crystal, symmetry, system, functional, remark, result, experimental value
fluorite-type iron disilicide, -, -, DFT (PBEsol), -, volume per atom 13 A^3/atom, FeSi2 (P4/mmm): volume = 12.47 Å³/atom (diffraction)
CoNi4, I4/m, "[110], [001] shear strain component = +4.5%", DFT (PBEsol), -, average nearest-neighbour interatomic distance 2.393 angstrom; shortest bond length from Co to its first coordination sphere 2.395 angstrom; maximum first-shell Co–neighbour separation r_max 2.494 angstrom, -
MgRh4Ga3, Cmmm, -, DFT (PBEsol), -, theoretical band gap 0.0 eV, -
TlGaF6, R-3, -, DFT (PBEsol), -, ΔHf -2.2 eV/atom, -
diplatinum silicide, P6_3/mmc, -, optB86b-vdW, -, theoretical band gap 0.0 eV, -
cobalt monogermanide, P6_3/mmc, -, PBEsol+DMFT, -, largest screened d-shell local moment in the paramagnetic phase 0.111 μ_B; largest unscreened (instantaneous) d-shell local moment 1.367 μ_B; quasiparticle mass enhancement 1/Z 1.307, -
NbWAgCu, Pmm2, -, HSEsol, -, "near-Fermi-level density of states (DOS, window half-width ≈ 0.2 eV) 0.506 states/eV per atom; average Fermi velocity 5.320 10⁵ m/s", -
Ca2Co3P, R-3m, -, PET-OMat-S (machine-learned potential), -, B0 95 GPa, -
C8H6F4, P-1, -, r2SCAN+D4, -, volume per atom 9 A^3/atom, -
CuIn4ScO8, F-43m, -, DFT (PBEsol), -, theoretical band gap 0.0 eV, -
In3Al2P4Sb, R3m, -, r2SCAN meta-GGA, -, volume per atom 25 A^3/atom, -
Bi2GeO5, Cmc2_1, -, DFT (PBEsol), -, volume per atom 14 A^3/atom, volume = 14.46 Å³/atom (diffraction)
BiTiF6, R-3, uniaxial [0001] strain of -0.75%, r2SCAN meta-GGA, -, a-axis length 5.372 angstrom; unit-cell parameter c 14.90 angstrom; calculated density 4.960 g/cm³; average nearest-neighbour interatomic distance 2.012 angstrom; shortest bond length from Bi to its first coordination sphere 2.278 angstrom; maximum first-shell Bi–neighbour separation r_max 2.278 angstrom, -
NbReS4, R3m, -, rev-vdW-DF2, -, volume per atom 18 A^3/atom, -
Fe2B, I4/mcm, spins parallel, r2SCAN meta-GGA, -, net spin moment 1.5 μB/atom, "Fe2B (I4/mcm): saturation moment per atom = 1.27 μB (0 K, absolute saturation)"
Co5PbGe, P4/mmm, -, r2SCAN meta-GGA, doubtful: the cell isn't fully relaxed; without LO-TO splitting, highest Γ-point phonon frequency 291 cm^-1, -